{"compound": "LuScSi2O7", "space_group": "C2", "method": "MACE-MPA-0 (machine-learned potential)", "atomic volume [Å^3/atom]": 12.3}
{"compound": "Sr2HfTiO6", "space_group": "Pmm2", "method": "DFT (PBEsol)", "atomic volume [Å^3/atom]": 13.0}
{"compound": "InAl5N3P3", "space_group": "P3m1, #156", "method": "PET-OMAD-S (machine-learned potential)", "formation energy [eV atom⁻¹]": -0.53}
{"compound": "Al4S3Se3", "space_group": "P2/m", "method": "vdW-DF", "atomic volume [Å^3/atom]": 22.1}
{"compound": "Sn4CdS3Te2", "space_group": "R3m", "method": "PET-OMat-S (machine-learned potential)", "remark": "without LO-TO splitting", "maximum zone-center phonon frequency (no LO-TO splitting) [cm-1]": 211}
{"compound": "LaYPt4Ga4", "space_group": "P4mm, #99", "system": "biaxially strained by +1% in the (001) plane", "method": "PET-OMat-S (machine-learned potential)", "atomic volume [Å^3/atom]": 19.4}
{"compound": "BiInGa2O6", "space_group": "R-3, #148", "system": "R-3-type order, 0% pairs of dissimilar atoms", "method": "PBE+D3", "remark": "doubtful: it relaxed to a cell whose proportions differ from the given one's by over 8%", "ΔE relative to the R3 configuration [meV atom⁻¹]": -8.722}
{"compound": "LaCu2", "space_group": "P6/mmm", "system": "-1% biaxial strain in the (11-20) plane", "method": "PET-OMat-S (machine-learned potential)", "atomic volume [Å^3/atom]": 20.5, "measured": "unstrained LaCu2 (P6/mmm): volume 20.76 Å³/atom (diffraction)"}
{"compound": "ZrPtGe2", "space_group": "Pmc21, #26", "system": "at the lattice parameters of ZrNiGe2", "method": "DFT (PBEsol)", "mean nearest-neighbour distance [angstrom]": 2.546, "average nearest-neighbor distance at the 6-coordinate Pt site [angstrom]": 2.544}
{"compound": "TiAl3", "space_group": "I4/mmm", "system": "on the lattice of HfAl3", "method": "DFT (PBE)", "near-Fermi-level density of states (DOS, window half-width ≈ 0.2 eV) [states/eV per atom]": 0.368}
{"compound": "CoNiSi", "space_group": "F-43m, #216", "method": "DFT-LDA", "near-Fermi-level density of states (DOS, window half-width ≈ 0.2 eV) [states/eV per atom]": 1.462, "average band velocity magnitude at E_F [10⁵ m/s]": 2.101, "spin polarisation in the vicinity of the Fermi level [%]": -50.63, "largest atomic spin magnetic moment [μB]": 0.662}
{"compound": "Cu2ZnSnSTe3", "space_group": "P1, #1", "system": "-2.4% [001] uniaxial strain", "method": "CHGNet 0.3.0 (machine-learned potential)", "atomic volume [Å^3/atom]": 27.0}